Computed values

PET-OMat-S (machine-learned potential) gives Ti₂AlSe₄ (Fd3̄m) (at 9 GPa) a volume of 20 Å³ per atom.

Measurements on LaTaO4 (Cmc21) find a volume of 13.63 Å³/atom (diffraction). AM05 predicts that LaTaO₄ (C2/m) has a volume of 17 Å³ per atom.

In the lab, unstrained PtHg2 (P4/mmm) shows a volume of 21.33 Å³/atom (diffraction). PET-MAD-S 1.6 (machine-learned potential) gives PtHg₂ (P4/mmm) (ε_[110] = -3%, uniaxial) a volume of 22 Å³ per atom.

MACE-MPA-0 (machine-learned potential) gives Ti₂IrCu (P4/mmm) a volume of 15 Å³ per atom.

Experiment gives ZnSe (F-43m) a volume of 22.76 Å³/atom (diffraction). SevenNet-l3i5 (machine-learned potential) predicts that zinc blende ZnSe has a volume of 24 Å³ per atom.

In the lab, unstrained CuBr (F-43m) shows a volume of 23.03 Å³/atom (diffraction). GGA-PBEsol gives γ-CuBr (F-43m) (-0.8% uniaxial strain along [110]) a volume of 22 Å³ per atom.

PET-OMat-S (machine-learned potential) gives MAX-phase Mo₂GaC (ε_[11̄00] = -2.4%, uniaxial) a volume of 13 Å³ per atom.

SCAN predicts that PtNiAl₂ (P2₁) has a volume of 13 Å³ per atom.

PET-OMat-S (machine-learned potential) predicts that HfRhGe (P6̄2m) (at 6 GPa) has a volume of 16 Å³ per atom.

In experiments on CuSe (P63/mmc), the volume is 19.31 Å³/atom (diffraction). PBE+D3 predicts that CuSe (P4/nmm) has a volume of 18 Å³ per atom.

PET-OMat-S (machine-learned potential) predicts that GeSi5 (C2/m) (+1.2% biaxial strain in the (100) plane) has a volume of 21 Å³ per atom.

As measured, ZnGeN2 (Pna21) has a volume of 11.40 Å³/atom (diffraction). GGA-PBE gives ZnGeN₂ (P3m1) a volume of 12 Å³ per atom.